crystal & symmetry & case & method & remark & result & lab value \\
\hline
MnNi$_7$ & Cmmm, #65 & - & optPBE-vdW & - & density of states within about 0.2 eV of the Fermi level 1.367 states/eV per atom; spin polarisation near the Fermi level -43.13 %; largest spin moment on one atom 3.095 μB & - \\
Ge$_4$SiC$_5$ & Cm, #8 & ε_[010] = +1.5%, uniaxial & revTPSS & doubtful & density of states within about 0.2 eV of the Fermi level 0.096 states/eV per atom & - \\
HoAl2 & Fd-3m & - & WC & not the ground state & density of states within about 0.2 eV of the Fermi level 5.437 states/eV per atom; spin polarisation near the Fermi level -88.54 %; largest spin moment on one atom 3.591 μB & ordered moment = 8.6 μB (for Ho, polarized neutron diffraction) \\
ZrPt2Ni & I4/mmm & - & LDA & - & density of states within about 0.2 eV of the Fermi level 0.514 states/eV per atom; mean Fermi velocity 3.702 10⁵ m/s & - \\